DFT results

compound & symmetry & system & functional & remark & result & lab value \\
\hline
ZnTlF3 & No. 221 & - & hybrid DFT (HSE06) & - & computed E_gap 5.06 eV & - \\
Fe3Yb2O7 & No. 194 & (10-12) surface plane & DFT (r2SCAN) & - & electron work function 4.63 eV & - \\
Zn2Zr4O & No. 12 & (20-1) surface plane & DFT (r2SCAN) & - & surface energy σ 1.59 J/m² & - \\
SiAs4Te7 & No. 164 & - & r²SCAN+rVV10 & - & mean atomic volume 27.4 Å³/atom & - \\
WOsBe & Pnma & - & DFT (r2SCAN) & - & incompressibility 284 GPa & - \\
ordered SnSe0.5S0.5 & No. 11 & - & r²SCAN+rVV10 & - & modulus of rigidity (G) 21 GPa; Young modulus 51 GPa & - \\
FeCo3 & P-6m2 & - & revTPSS & - & maximum on-site magnetic moment 2.44 Bohr magnetons; saturation magnetisation μ_0M_s 2.01 T; magnitude of the spin polarization at the Fermi level 65 %; energetic preference for ferromagnetism over the lowest-lying alternative ordering 44 meV per magnetic atom & - \\
spinel manganese chromite & - & - & r²SCAN+U & - & mean atomic volume 10.8 Å³/atom & volume 10.72 Å³/atom (diffraction) \\
V2Dy2O7 & No. 227 & - & DFT (r2SCAN) & - & D_calc 7.18 g/cc; formation energy ΔE_cp relative to the most competing phases 55 meV atom⁻¹; Fermi-level density of states 0.08 per eV per atom & - \\
V3TiO9 & No. 9 & - & hybrid DFT (HSE06) & the magnetic order is undecided & maximum on-site magnetic moment 0.65 Bohr magnetons; saturation magnetisation μ_0M_s 0.06 T; energetic preference for ferromagnetism over the lowest-lying alternative ordering 0.0 meV per magnetic atom & - \\
Fe2Ge3 & R-3c & - & DFT (r2SCAN) & - & net magnetic moment μ 0.00 μB per atom & - \\
zinc-blende calcium telluride & - & - & r²SCAN+rVV10 & - & net magnetic moment μ 0.00 μB per atom & - \\
CsSi2O4(OH) & C2/m & - & hybrid DFT (HSE06) & - & computed min. direct gap 6.32 eV & - \\
Co8Mn & No. 139 & - & DFT (r2SCAN) & - & incompressibility 195 GPa & - \\
TlPdF6 & P21/c & - & a test of r²SCAN+U's magnetic order (no splitting calculated) & not an altermagnet & mean altermagnetic spin-splitting energy calculated with the HSE06 hybrid functional 0.000 eV & - \\
CaB2C6 & No. 191 & - & r²SCAN+rVV10 & - & incompressibility 143 GPa & - \\
GaFeMgO4 & No. 91 & - & r²SCAN+U & - & heat of formation -2.29 eV atom⁻¹ & - \\
Co5BaAs3 & No. 63 & - & DFT (r2SCAN) & - & heat of formation -0.30 eV atom⁻¹ & - \\
RhPdO2 & No. 166 & (10-11) surface plane & DFT (r2SCAN) & - & electron work function 5.63 eV & - \\
NaYO2 (sodium yttrium oxide) & No. 15 & - & hybrid DFT (HSE06) & - & net magnetic moment μ 0.00 μB per atom & - \\
Cu2CaS2 & No. 164 & - & DFT (r2SCAN) & - & heat of formation -1.10 eV atom⁻¹ & - \\
GaTi3N2 & P63/mmc & (10-12) surface & DFT (r2SCAN) & - & electron work function 3.44 eV & - \\
Al3FeSc4 & No. 123 & - & DFT (r2SCAN) & - & mean atomic volume 18.6 Å³/atom & - \\
NiAg2F4 & No. 14 & - & DFT (r2SCAN) & - & D_calc 6.46 g/cc; formation energy ΔE_cp relative to the most competing phases 8 meV atom⁻¹; cohesion energy 3.62 eV atom⁻¹ & - \\
high-temperature monoclinic bismuth phosphate & - & - & DFT (r2SCAN) & - & modulus of rigidity (G) 37 GPa; Young modulus 92 GPa & - \\
Ag3AsSe4 & No. 31 & - & r²SCAN+rVV10 & - & D_calc 6.03 g/cc; formation energy ΔE_cp relative to the most competing phases 39 meV atom⁻¹; cohesion energy 3.01 eV atom⁻¹ & - \\
Fe2LiKSi4O12 & No. 5 & - & the RPA on the spins' coupling (on r²SCAN+U's orbitals) & - & RPA energy difference ΔE = E(AFM) − E(FM) -7 meV per magnetic atom & - \\
Sb8Se3 & No. 166 & - & r²SCAN+D4 & - & mean atomic volume 29.4 Å³/atom & - \\
InScS2 & No. 194 & - & r²SCANh & - & mean atomic volume 22.5 Å³/atom & - \\
BeHgTe2 & No. 122 & - & r²SCAN+rVV10 & - & incompressibility 52 GPa & - \\
Cu3Au-type Pt3Ni & - & - & DFT (r2SCAN) & - & incompressibility 254 GPa & - \\
A15 trimolybdenum silicide & - & - & DFT (r2SCAN) & - & incompressibility 265 GPa & - \\